Simulation summary

marcasite-type chromium diantimonide; TPSS (remark: not the ground state); density of states N(E) averaged over approximately EF ± 0.2 eV: 0.517 states/eV per atom; spin polarization near the Fermi level: -89.10 %; highest spin moment of any atom: 2.071 Bohr magnetons [experimental value: ordered moment 1.9 μB (orthorhombic marcasite, for Cr, neutron diffraction)]